With GGA-PBE, we obtain for the AlInN₂ (112̄0) surface [R3m] (9.9 Å film) a CBM depth below vacuum of 4.27 eV.
With r²SCAN, we obtain for the Sn (0001) surface [P6₃/mmc] (15.1 Å film, hydrogen-capped) a CBM depth below vacuum of 4.42 eV.
With GLLB-SC, we obtain for t-BaSnF₄ a calculated maximum bandgap in the neighbourhood of the Fermi energy of 5.585 eV and a calculated HOMO-LUMO gap of 5.585 eV.
Calculations on MgSiAs₂ [P3m1] with PET-OMat-S (machine-learned potential) yield a C44 of 20.80 GPa, a Voigt-Reuss-Hill Poisson ratio ν_VRH of 0.350, a polycrystalline longitudinal elastic wave velocity vl of 4.554 km s⁻¹, an aggregate shear-wave velocity VS of 2.186 km s⁻¹ and a Debye characteristic temperature from elastic data of 251.3 K.
Calculations on the (111) surface of bcc Fe [Im-3m] (7.2 Å film) with PBE+rVV10L yield an electronic DOS in a window of about ±0.2 eV centered on the Fermi energy of 1.220 states/eV per atom, a spin polarisation of the electronic states near the Fermi level of 6.16 % and a largest on-site spin moment of 2.778 μB.
Calculations on Br(Te) in TiPtSe₂Te₂ [P3̄m1] (25% Br) with rev-vdW-DF2 yield a unit-cell edge length a of 3.743 Å, a unit cell dimension c of 11.78 Å, a ⟨dNN⟩ (dopant site, 3-fold coordination) of 2.691 Å and a relative change in volume per atom of -0.651 %.
Calculations on ilmenite NiTiO3 [R-3] with GGA-PBE yield a largest on-site spin moment of 1.519 μB. Experiment gives NiTiO3 (R-3) an ordered moment of 2.25 μB (powder, for Ni, neutron diffraction).
Calculations on a neutral Pt vacancy in TiPt2Se6 [P-3m1] (36-atom cell) with PBE+D3(BJ) yield an electronic DOS in a window of about ±0.4 eV centered on the Fermi energy of 0.412 states/eV per atom.